Calculations on MgCu2SiSe4 in Pmn21 (+6.75% shear strain between [010] and [100]) with DFT (LDA) yield a calculated smallest direct gap of 0.722 eV.
Calculations on GeSi₃ in P3m1, trigonal (P = 8 GPa) with hybrid DFT (HSE06) yield a calculated smallest direct gap of 1.619 eV.
With DD-PBE0, we obtain for Ba2InO3F in P4/nmm a calculated smallest direct gap of 5.418 eV.
Calculations on cubic zirconia with hybrid DFT (HSE06) yield a calculated smallest direct gap of 5.310 eV. Experiment gives ZrO2 (monoclinic, P21/c) a smallest direct gap of 5.3 eV (electron energy loss spectroscopy).
Calculations on Sc2GaAlN4 in P2/m with GW (G0W0 from r²SCAN) yield a calculated smallest direct gap of 2.348 eV.
Calculations on Na₃WO₃F₃ in R3, rhombohedral with DFT (r2SCAN) yield a calculated smallest direct gap of 5.228 eV.
With HISS, we obtain for MgAlGaSnAs₄ in I4̄, tetragonal a calculated smallest direct gap of 1.983 eV.
With DD-RSH-CAM, we obtain for RbNaTeCl₆ in P312, trigonal a calculated smallest direct gap of 5.519 eV.
With vdW-DF, we obtain for Ca4Si2Se7S in Pm (+1.6% biaxial strain in the (100) plane) a calculated smallest direct gap of 2.509 eV.
Calculations on cubic aluminum antimonide (under biaxial strain of +1.6% in the (110) plane) with rSCAN yield a calculated smallest direct gap of 1.627 eV. When unstrained AlSb (zincblende, F-43m) is measured, the smallest direct gap is 2.3 eV (0 K, at zone centre).
With hybrid DFT (HSE06), we obtain for GaIn₃P₄ in Pmn2₁, orthorhombic a calculated smallest direct gap of 1.686 eV. As measured, In0.75Ga0.25P (P63mc) has a band gap of 1.6 eV (nanostructure, 10 K, photoluminescence assigned to band-to-band emission).
Calculations on Sc₄InAl₃N₈ in R3m, rhombohedral with DFT (PBEsol) yield a calculated smallest direct gap of 1.094 eV.
Calculations on RbNaS in P4/nmm, tetragonal (under uniaxial strain of +1% in the [001] direction) with GW (G0W0 from PBE) yield a calculated smallest direct gap of 4.136 eV.
With GFN1-xTB (tight binding), we obtain for PbSi₅C₆ in C222, orthorhombic a calculated smallest direct gap of 2.134 eV.
With hybrid DFT (HSE06), we obtain for CuIn₂SbSe₂ in I4̄m2, tetragonal a calculated smallest direct gap of 0.253 eV.
Calculations on SrMoO4 in C2/c with AM05 yield a calculated smallest direct gap of 2.840 eV.